Simulation summary

NbBiBa<sub>2</sub>O<sub>6</sub> in C2/m | HSE06 | calculated band gap E<sub>g</sub> 3.12 eV; vs lab value: NbBiBa2O6 (double perovskite, R-3): band gap = 2.8 eV (film, 300 K, UV-vis-NIR absorption)
AlMn<sub>2</sub> in I4/mmm, +1% (110) biaxial strain | MACE-MPA-0 (machine-learned potential) | atomic volume 11.8 Å³/atom
Mg<sub>2</sub>Be<sub>4</sub>SeTe<sub>5</sub> in Cm, at 3 GPa | PBEsol (remark: doubtful) | m<sub>h</sub>* (harmonic average over directions) 0.377 m_e
GeHfO3 in P4mm | HSE06 (remark: doubtful: two programs disagree under PBEsol) | mean nearest-neighbour (NN) spacing 2.046 Å | lattice parameter a 4.013 Å | ⟨d⟩ from the Hf site to its 5 NNs 2.026 Å
cubic Ba2BiTaO6 in Fm-3m | vdW-DF-cx (remark: doubtful: it includes the strain energy of another functional's geometry) | formation energy per atom -2.73 eV atom⁻¹
AlLiS<sub>2</sub> in I-42d | PBEsol | atomic volume 19.6 Å³/atom
tetragonal TiPbO<sub>3</sub> | HSE06 (remark: doubtful) | conduction-band effective mass 1.02 m_e
Ni3Rh3Al2 in Pmmm, on the lattice of Pt3Rh3Al2 | HSE06 | near-Fermi-level density of states (DOS, window half-width ≈ 0.2 eV) 0.365 states/eV per atom | spin polarisation near the Fermi level -10.52 % | maximum local spin moment 0.996 μB
PuBr<sub>3</sub>, two-dimensional (2D) nanosheet | LDA | net magnetic moment μ 1.25 μB/atom
La6MoO12 in R-3 | r²SCAN+D3(BJ) | m<sub>h</sub>* (harmonic average over directions) 2.774 m_e
SrSnS3 in Pm-3m | LAK | near-Fermi-level density of states (DOS, window half-width ≈ 0.2 eV) 0.377 states/eV per atom
Pb<sub>4</sub>Au<sub>3</sub>SrBaAs in Pmm2 | SevenNet-0 (machine-learned potential) | formation energy per atom -0.41 eV atom⁻¹
NiPtFeCo in P4mm | MACE-MPA-0 (machine-learned potential) | atomic volume 12.8 Å³/atom
Nb2PtLi3 in Pmm2 | WC (remark: doubtful: it includes the strain energy of another functional's geometry) | formation energy per atom 0.15 eV atom⁻¹
BiIn<sub>3</sub>Au<sub>2</sub>Co<sub>10</sub> in Pmmm | PBEsol | near-Fermi-level density of states (DOS, window half-width ≈ 0.4 eV) 1.405 states/eV per atom | spin polarisation near the Fermi level -69.75 % | maximum local spin moment 1.693 μB
InCaNO in Pca2<sub>1</sub>, in the unit cell of CaGaNO | HSE12 | calculated direct band gap 2.979 eV